First-principles data

crystal & space group & case & method & result & measured \\
\hline
GaSb (gallium(III) antimonide) & - & +3% uniaxial strain along [111] & PET-OMAD-S (machine-learned potential) & volume 29 Å³ per atom & - \\
Sc5In2N7 & C2/m & +0.8% biaxial strain in the (010) plane & DFT (PBEsol) & volume 12 Å³ per atom & - \\
collapsed tetragonal calcium iron arsenide & - & - & DFT (PBEsol) & density 6.340 g/cm³; mean distance to the nearest neighbour 2.448 Å; lattice constant a 3.936 Å; lattice constant c 10.20 Å; mean distance from the Fe site to its 4 nearest neighbours 2.282 Å & a = 3.885 Å (tetragonal ThCr2Si2 type, 300 K, diffraction) \\
BaCaOS & R3m & - & SevenNet-l3i5+D3(BJ) (machine-learned potential) & volume 22 Å³ per atom & - \\